First-principles data

compound, case, theory, volume [Å³ per atom], observed
ilmenite CoTiO3, -3% biaxial strain parallel to (10-10), PBE, 10.0, unstrained CoTiO3 (R-3): volume = 10.27 Å³/atom (diffraction)